Calculated properties

formula & symmetry & system & experiment & method & result \\
\hline
matlockite (lead chlorofluoride) & P4/nmm & - & band gap = 5.2 eV (single crystal, reflection spectroscopy) & hybrid DFT (HSE06) & calculated band gap 4.5 eV \\
B2 Ir7 Y3 & R-3m & - & - & DFT (r2SCAN) & incompressibility 226 GPa \\
Ag1 Cd3 Ga1 S5 & P1 & - & - & r2SCAN+rVV10 & incompressibility 65 GPa \\
Hf2Ga3Al & Cmmm & - & - & DFT (r2SCAN) & incompressibility 116 GPa \\
As3 Na1 Zn4 & R-3m & - & volume = 20.61 Å³/atom (200 K, diffraction) & DFT (r2SCAN) & volume 20 A^3/atom \\
Al1 Be1 La3 S7 & P63 & - & - & DFT (r2SCAN) & volume 22 A^3/atom \\
As1 Cd1 P1 Sn1 & I212121 & - & - & r2SCAN+rVV10 & crystallographic density D_x 5.27 g/cm3; decomposition energy (negative if stable) 4 meV/atom; crystal binding energy relative to isolated atoms 3.02 eV atom⁻¹ \\
Ga10Ge2O19 & Cmc21 & - & - & r2SCAN for the defects, against the other code's G0W0 band edges & p-type pinning level above the G0W0 valence band edge 3.32 eV; n-type dopability limit E_C − E_F (E_C from one-shot GW) 0.62 eV \\
hcp cobalt & - & dilute Zr solute & - & DFT (r2SCAN) & solution energy of Zr on the Co site 0.87 eV; ΔH_sol(Zr on Co site) at saturation 1.82 eV; Zr_Co defect relaxation volume ΔV_rel 9.2 Å³ \\
In2 Sb1 Se1 & I41/amd & - & - & r2SCAN+rVV10 & volume 26 A^3/atom \\
B1 K1 N2 Na2 & I4/mmm & - & - & DFT (r2SCAN) & crystallographic density D_x 2.26 g/cm3; decomposition energy (negative if stable) -36 meV/atom; crystal binding energy relative to isolated atoms 3.78 eV atom⁻¹ \\
HfTe3 & P21/m & - & - & vdW-DF-cx & crystallographic density D_x 8.32 g/cm3; decomposition energy (negative if stable) -15 meV/atom; DOS at the Fermi level 0.33 per eV per atom \\